DFT results

Task: estimate the PBE result for Ta2WMo2 (I4mm) (+1.5% biaxial strain in the (001) plane).
Answer: density of states within about 0.2 eV of the Fermi level 0.519 states/eV per atom, energy relative to the unstrained cell 10.34 meV/atom and mean in-plane stress, positive in tension 6.503 GPa

Task: estimate the LDA result for isoferroplatinum (Pt₃Fe) (remark: not the ground state).
Answer: density of states within about 0.2 eV of the Fermi level 1.262 states/eV per atom, mean Fermi velocity 2.884 10⁵ m/s, spin polarisation near the Fermi level -37.66 % and largest spin moment on one atom 3.140 μB
In experiments on it, the ordered moment is 3.3 μB (for Fe, neutron diffraction).

Task: estimate the PBEsol result for TaVH (Cm) (+1% biaxial strain in the (001) plane).
Answer: density of states within about 0.2 eV of the Fermi level 0.607 states/eV per atom, mean Fermi velocity 4.575 10⁵ m/s, energy relative to the unstrained cell 0.981 meV/atom and mean in-plane stress, positive in tension 1.704 GPa

Task: estimate the PW91 result for YHfRu₂ (P4/mmm, tetragonal).
Answer: density of states within about 0.2 eV of the Fermi level 0.412 states/eV per atom and mean Fermi velocity 6.854 10⁵ m/s

Q: What does PBE give for fcc copper?
A: The density of states within about 0.2 eV of the Fermi level is 0.293 states/eV per atom, the mean Fermi velocity is 11.26 10⁵ m/s, the shear modulus (Hill average) is 53.27 GPa, the Young's modulus (Hill average) is 142.4 GPa, the elastic constant C11 is 179.8 GPa and the elastic constant C12 is 128.7 GPa.
As measured, it has a shear modulus of 46 GPa (99.90% pure), a Young's modulus of 125 GPa (fcc, 298 K), a C11 of 168.3 GPa (single crystal, 298 K) and a C12 of 121 GPa (fcc, single crystal, 298 K).

Task: estimate the LDA result for Fe₃Co₂ (Fmmm, orthorhombic) (biaxially strained by +2.25% in the (001) plane).
Answer: density of states within about 0.2 eV of the Fermi level 1.278 states/eV per atom, spin polarisation near the Fermi level -40.25 % and largest spin moment on one atom 2.449 μB

Task: estimate the AM05 result for Mg2SnCdSe4 (P4/mmm).
Answer: density of states within about 0.2 eV of the Fermi level 0.107 states/eV per atom

Task: estimate the PBEsol result for VMoO5 (Amm2).
Answer: density of states within about 0.2 eV of the Fermi level 0.402 states/eV per atom, spin polarisation near the Fermi level 58.54 % and largest spin moment on one atom 0.417 μB
Experimentally, VMoO5 (P4/n) has an ordered moment of 0.41 μB (for V, 2 K, neutron powder diffraction).

Q: What does r2SCAN give for TiNb₃Ru₄ (P4/mmm, tetragonal) (under biaxial strain of -3.6% in the (001) plane, other dimensions fixed)?
A: The density of states within about 0.2 eV of the Fermi level is 0.996 states/eV per atom.

Task: estimate the optB88-vdW result for Pt3S2Se4 (C2/m) (C2/m order with 44% unlike pairs) (remark: doubtful).
Answer: density of states within about 0.2 eV of the Fermi level 0.162 states/eV per atom

Q: What does PBE give for TiTaRuCo (P4mm, tetragonal) (remark: doubtful)?
A: The density of states within about 0.2 eV of the Fermi level is 0.689 states/eV per atom.

Task: estimate the LDA result for Sn2PbSi5 (Cmm2).
Answer: density of states within about 0.2 eV of the Fermi level 0.046 states/eV per atom

Task: estimate the LDA result for Sn₃Si₃C₂ (P3m1, trigonal).
Answer: density of states within about 0.2 eV of the Fermi level 0.325 states/eV per atom

Task: estimate the PBEsol result for CrTiHfN₃ (I4mm, tetragonal) (+6.75% shear, axes [110] and [001]).
Answer: density of states within about 0.2 eV of the Fermi level 0.350 states/eV per atom, spin polarisation near the Fermi level -7.87 %, largest spin moment on one atom 2.096 μB, energy relative to the unstrained cell 16.56 meV/atom and shear stress 7.970 GPa

Q: What does PBE+rVV10L give for Sr₂NbAgO₆ (Fm3̄m, cubic) (in the Sr₂NbCuO₆ lattice)?
A: The density of states within about 0.2 eV of the Fermi level is 0.245 states/eV per atom.

Task: estimate the PBEsol result for Pt₃Cd₃Zn₂ (Pmm2, orthorhombic).
Answer: density of states within about 0.2 eV of the Fermi level 0.396 states/eV per atom